First-principles data

Measurements on CdCr2S4 (Fd-3m) find a volume of 19.05 Å³/atom (diffraction). r2SCAN meta-GGA predicts that spinel CdCr2S4 (Fd-3m) has a volume of 19 Å³ per atom. r²SCAN and r²SCAN+rVV10 predicts that orthorhombic InOCl (Pmmn, orthorhombic) has a highest polar longitudinal frequency of 610 cm-1. HSE06 + SOC predicts that AgZnGaTe3 (Cm) has a undoped Seebeck coefficient (600 K) of -326 μV/K and a undoped Seebeck coefficient (900 K) of -222 μV/K. r2SCAN meta-GGA predicts that hexagonal La<sub>3</sub>NiAlS<sub>7</sub> (P6<sub>3</sub>, hexagonal) has a rms displacement along one axis at 298 K (La) of 0.093 Å, a rms displacement along one axis at 298 K (Ni) of 0.098 Å, a rms displacement along one axis at 298 K (Al) of 0.091 Å and a rms displacement along one axis at 298 K (S) of 0.095 Å. r²SCAN+rVV10 gives orthorhombic SiS<sub>2</sub> (for T = 300 K) a lattice thermal conductivity of 13 W/(m K), an isotopically pure lattice thermal conductivity of 13 W/(m K), a lattice thermal conductivity in 100 nm grains of 9.3 W/(m K), a lattice thermal diffusivity of 9.1 mm²/s, an isochoric heat capacity of 1.38 MJ/(m³ K) and a heat capacity weighted anharmonic linewidth percent of frequency of 1.8. r2SCAN meta-GGA predicts that monoclinic Ag<sub>3</sub>PtF<sub>7</sub> (Cm, monoclinic) has an isochoric specific heat at 298 K of 0.368 J/(g K). r²SCAN + SOC predicts that conduction-band electrons in monoclinic ordered ZnSnSb<sub>1.5</sub>As<sub>0.5</sub> (C2, monoclinic) (remark: The undoped crystal's own electrons and holes change the coefficient by 10 μV/K or more up to 10¹⁸ per cm³ at 300 K, up to 10¹⁹ at 600 K and up to 10¹⁹ at 900 K, and the second set's often at heavier doping and lower temperature too. Those values hang on the gap, and on giving electrons and holes the same relaxation time. r2SCAN usually makes a gap too narrow. HSE06 gives these bands a gap of 0.35 eV) has a highest power factor over relaxation time (with a coefficient of at least 100 microvolt per K, 300 K) of 3.7 ×10¹⁰ W/(m K² s) and a highest power factor over relaxation time (with a coefficient of at least 100 microvolt per K, 600 K) of 14 ×10¹⁰ W/(m K² s). r2SCAN meta-GGA gives Sr7Zr(BO3)6 (R-3) a highest polar longitudinal frequency of 1393 cm-1. r2SCAN meta-GGA predicts that orthorhombic Pr<sub>3</sub>Ni<sub>4</sub>Ge<sub>4</sub> (Immm, orthorhombic) has a highest phonon energy of 33 meV. r2SCAN meta-GGA gives tetragonal La<sub>2</sub>ZrPd<sub>9</sub> (P4/mmm, tetragonal) a plasma energy (a) of 3.9 eV and a plasma energy (c) of 4.0 eV. r²SCAN + SOC predicts that conduction-band electrons in cubic Sr<sub>3</sub>BiN (Pm-3m, cubic) (remark: The undoped crystal's own electrons and holes change the coefficient by 10 μV/K or more up to 10¹⁸ per cm³ at 600 K and up to 10¹⁹ at 900 K, and the second set's often at heavier doping and lower temperature too. Those values hang on the gap, and on giving electrons and holes the same relaxation time. r2SCAN usually makes a gap too narrow. HSE06 gives these bands a gap of 0.58 eV) has a Seebeck coefficient at 300 K (doping 1e+18 per cm³) of -393 μV/K, a Seebeck coefficient at 300 K (doping 1e+19 per cm³) of -206 μV/K and a Seebeck coefficient at 300 K (doping 1e+20 per cm³) of -74 μV/K. r2SCAN meta-GGA gives Li2TeS3 (P21/c) a strongest infrared line of 311 cm-1, a strongest infrared line's intensity of 513 km/mol, a total infrared intensity of 2782 km/mol and a highest polar longitudinal frequency of 389 cm-1.